Calculated properties

compound  space group  case  theory  atomic volume [Å³ per atom]  observed
hexagonal Gd3FeGaS7  P63, no. 173  -  PBE+U  20.7  volume = 20.78 Å³/atom (293 K, diffraction)
orthorhombic Ba3HfZr2O9  Cmmm, no. 65  +3% isotropic strain within the (001) plane  PBEsol  15.3  -
Co3NiSi8  R-3m  -1% uniaxial strain along [11-20]  PET-OMAD-S (machine-learned potential)  12.5  -
Sc2InBiO6  Cm  -  PBEsol  12.6  -
orthorhombic magnesium cobaltite  Pmmn, no. 59  -3.6% isotropic strain within the (100) plane  PBE  9.3  -
rhombohedral InBN2  R3m, no. 160  -  PET-OMat-S (machine-learned potential)  10.8  -
rhombohedral HfZrCN  R3m, no. 160  +3% isotropic strain within the (0001) plane  SevenNet-l3i5 (machine-learned potential)  12.9  -
cubic germanium(II) telluride  Fm-3m, no. 225  -  PBEsol  25.8  volume = 27.16 Å³/atom (diffraction)
orthorhombic RuCu2Al6  Cmmm, no. 65  -  PET-MAD-S 1.6 (machine-learned potential)  16.2  -
hexagonal NbWTe4  P-6m2, no. 187  -  rev-vdW-DF2  26.0  -
orthorhombic ZrP2S6  Fdd2, no. 43  -1.2% isotropic strain within the (100) plane  PBEsol  27.2  -
HfTaPtZn  P4mm  -  PBEsol  16.8  -
Ga4AlN5  I-4m2  +0.75% biaxial strain in the (100) plane  SevenNet-l3i5 (machine-learned potential)  11.6  -
monoclinic TaCr3O8  Pc, no. 7  -  PBE+U  10.8  -
orthorhombic CoAuGe2  Pmn21, no. 31  -  PBE  16.0  -
PtNiSi2  Pmc21  +3.6% uniaxial strain along [010]  r²SCAN  13.6  -
tetragonal perovskite CsAgF3  -  +3% isotropic strain within the (001) plane  PBE  19.8  unstrained CsAgF3 (I4/mcm): volume = 17.94 Å³/atom (diffraction)
rhombohedral BaMgOS  R3m, no. 160  -  PBE  20.6  -
orthorhombic Ti4CN3  Cmmm, no. 65  +0.8% isotropic strain within the (010) plane  PET-OMat-S (machine-learned potential)  9.9  -
InGa6AlN8  Cm  +1.5% uniaxial strain along [100]  PBEsol  11.8  -
orthorhombic In2GaB2Sb5  Imm2, no. 44  -  PBE  26.9  -
cubic Ge5C3  P-43m, no. 215  -  PBEsol  14.4  -
rock salt praseodymium monophosphide  -  -  MACE-MPA-0 (machine-learned potential)  26.3  volume = 25.78 Å³/atom (diffraction)
TiTaN2  P-3m1  -  PBE  10.4  -